Formula & Space group & Case & measured & Theory & Result \\
\hline
wakefieldite (YVO₄) & - & - & Young's modulus = 133 GPa, C11 = 244.5 GPa (zircon, 300 K, ultrasonic), C12 = 48.9 GPa, C13 = 81.2 GPa, C33 = 313.7 GPa (zircon, 300 K, ultrasonic) & MACE-MPA-0 (machine-learned potential) & shear modulus (Hill average) 47.39 GPa; Young's modulus (Hill average) 127.0 GPa; elastic constant C11 220.7 GPa; elastic constant C12 55.13 GPa; elastic constant C13 90.53 GPa; elastic constant C33 299.2 GPa \\
KTlBr2 & R-3m & on the lattice of KTlI2 & - & GGA-PBEsol & shear modulus (Hill average) 5.01 GPa; Young's modulus (Hill average) 11.95 GPa; elastic constant C11 13.10 GPa; elastic constant C12 3.06 GPa; elastic constant C13 3.09 GPa \\
CoAg2Cu2 & I4/mmm & - & - & r²SCAN & net magnetic moment 0.36 μB per atom \\
CGeSi3 & Imm2 & - & - & GGA-PBEsol & density of states within about 0.2 eV of the Fermi level 0.061 states/eV per atom \\
Hf2PtS6 & C2/m & at 6 GPa & - & rVV10 & volume 19.7 Å³ per atom \\
BaBi₂O₄ & R-3m, rhombohedral & - & - & vdW-DF2 & bulk modulus 60 GPa \\
Pd₃Cu₃Sn₂ & Pmmm, orthorhombic & - & - & PET-OMat-S (machine-learned potential) & bulk modulus 127 GPa \\
Hf₂CrSi₂ & C2/m, monoclinic & collinear AFM, moments changing sign from one (010) plane to the next & - & GGA-PBEsol & calculated band gap 0.00 eV \\